Calculated properties

| Formula | Symmetry | System | Method | Remark | Result | experiment |
|---|---|---|---|---|---|---|
| RbNbS3 | Amm2 | - | GGA-PBEsol | - | density 3.866 g/cm³; mean distance to the nearest neighbour 2.496 Å; lattice constant a 4.668 Å; lattice constant b 6.963 Å; lattice constant c 7.256 Å; mean distance from the S site to its first shell of neighbours 2.332 Å | - |
| wurtzite gallium(III) arsenide | P6₃mc, hexagonal | - | PBEsol+D3(BJ) | without LO-TO splitting | highest zone-center phonon frequency 275 cm⁻¹ | GaAs (P63mc): highest zone-centre phonon 267 cm⁻¹ (nanostructure, Raman scattering at room temperature) |
| ordered Mg₂Hf₀.₅Ti₀.₅O₄ | P222₁, orthorhombic | - | GGA-PBEsol | - | volume 11.2 Å³ per atom | - |
| Ga3AlN4 | Pm | -0.75% biaxial strain in the (001) plane | GGA-PBEsol | - | lattice constant a 5.104 Å; lattice constant b 3.141 Å; lattice constant c 5.506 Å; density 5.495 g/cm³; mean distance to the nearest neighbour 1.913 Å; shortest distance from Ga to its first shell of neighbours 1.930 Å | - |
| BaSb2O6 | P-31m | - | GGA-PBEsol | - | lowest optical phonon at the zone centre (negative if imaginary) 90.95 cm⁻¹; mean electronic relative permittivity 3.488; long-wavelength refractive index (mean over directions) 1.867; birefringence (extraordinary less ordinary index) -0.145 | - |
| Ge2 O6 Sn1 | C2, monoclinic | - | TPSS | - | mean electron effective mass 0.42 electron masses | - |
| InSc3N4 | C2/m | - | GGA-PBEsol | - | volume 11.5 Å³ per atom | - |
| GeSe₂ (germanium(IV) selenide) | - | 2D sheet, biaxially strained in plane by +1.6% | PET-MAD-S 1.6 (machine-learned potential) | without LO-TO splitting | highest zone-center phonon frequency 296 cm⁻¹ | - |
| ordered Ga₀.₅Al₁.₅O₃ | R3, rhombohedral | uniaxially strained by +4.5% along [0001] | GGA-PBEsol | - | mean transverse strain -0.808 % | - |
| As2 Fe2 Li1 Zn1 | P4mm, tetragonal | uniaxially strained by +1% along [001] | GGA-PBE | - | lattice constant a 3.871 Å; lattice constant c 5.776 Å; density 6.405 g/cm³; mean distance to the nearest neighbour 2.427 Å; shortest distance from Fe to its first shell of neighbours 2.347 Å; longest distance from Fe to its first shell of neighbours 2.737 Å | - |
| SnP₃ (tin triphosphide) | R3̄m, rhombohedral | - | GGA-PBE | - | lattice constant a 7.460 Å; lattice constant c 10.77 Å; density 4.061 g/cm³; mean distance to the nearest neighbour 2.354 Å; shortest distance from Sn to its first shell of neighbours 2.709 Å; longest distance from Sn to its first shell of neighbours 2.968 Å | a = 7.366 Å (XRD), density 4.1 g/cm³ (273 K) |
| Sn4 Ti1 W1 | Fdd2, orthorhombic | - | PET-MAD-S 1.6 (machine-learned potential) | - | lowest optical phonon at the zone centre (negative if imaginary) 53.70 cm⁻¹ | - |
| Ag4 Cu1 Pd1 Sn2 | Pm, monoclinic | (001)-plane biaxial strain: +1.5%, cell clamped out of plane | GGA-PBEsol | - | mean distance to the nearest neighbour 2.833 Å; shortest distance from Sn to its first shell of neighbours 2.840 Å; longest distance from Sn to its first shell of neighbours 3.050 Å | - |
| ordered In₀.₅Ga₀.₅P₀.₅As₀.₅ | I2₁2₁2₁, orthorhombic | uniaxially strained by -0.5% along [010] | GGA-PBE | - | energy relative to the unstrained cell 0.114 meV/atom; uniaxial stress, positive in tension -0.299 GPa | - |
| Mo1 Ru1 | P4/mmm, tetragonal | - | r²SCAN | - | theoretical band gap 0.00 eV | Mo0.5Ru0.5 (alloy): band gap 0 eV (a metal, no gap) |
| Bi1 Sb3 Se1 Te5 | R3m, rhombohedral | uniaxially strained by -3% along [11̄00] | PET-MAD-S 1.6+D3(BJ) (machine-learned potential) | - | energy relative to the unstrained cell 4.293 meV/atom; uniaxial stress, positive in tension -1.420 GPa | - |